Simulation summary

formula	space group	case	functional	remark	computed smallest direct gap [eV]	measured
SnGe2Si2	Cm	-	HSE03	-	0.929	-
geikielite (magnesium titanate)	-	-	WC	-	3.625	band gap 3.7 eV (298 K)
Ge3Si	P3m1	-1.5% biaxial strain in the (0001) plane	B3PW91	-	1.322	-
titanium dioxide (TiO2)	P4_2/mnm, tetragonal	fixed GeO2 cell	DFT-LDA	-	1.973	unstrained TiO2 (rutile, P42/mnm): smallest direct gap 3.2 eV
Al3GaN4	P3m1, trigonal	+3% equibiaxial strain in (0001)	GW (G₀W₀@PBE)	-	4.397	Al0.75Ga0.25N (alloy, wurtzite, P63mc): band gap 5.25 eV (film, 300 K, deep-UV photoluminescence)
InB2AlN4	P3m1	-	GW (G₀W₀@PBE)	-	1.826	-
Na3OBr	Pm-3m	-	HSE06@PBE	-	3.358	-
BiSc2O4Br	P4/mmm, tetragonal	-	GGA-PBEsol	-	2.386	-
Ge5Si3	P3m1, trigonal	-	HSE	doubtful: the step to a band edge, which was taken from another method's bands, may not hold here	0.959	-
VIn2PO8	Amm2, orthorhombic	+1.2% equibiaxial strain in (001)	HSEsol	-	4.596	-
boron nitride (BN)	F-43m, cubic	+1.5% equibiaxial strain in (111)	B3LYP	-	10.64	BN (hexagonal (layered), P63/mmc): smallest direct gap 6.42 eV (film, 300 K, photocurrent excitation spectroscopy)
PbSrTi2O6	P4/mmm	-	WC	-	1.615	-
InNaSe2	R-3m, rhombohedral	-	GGA-PBE	-	1.321	-
VCu3Se2S2	Cmm2, orthorhombic	-1.2% equibiaxial strain in (010)	r²SCAN	-	1.442	-
forsterite (Mg2SiO4)	Pnma	-	r²SCAN	-	5.573	band gap 8.7 eV (forsterite, 300 K, normal-incidence specular reflectance)
TiZnTl2S4	C2/m, monoclinic	-	HSE	-	1.082	-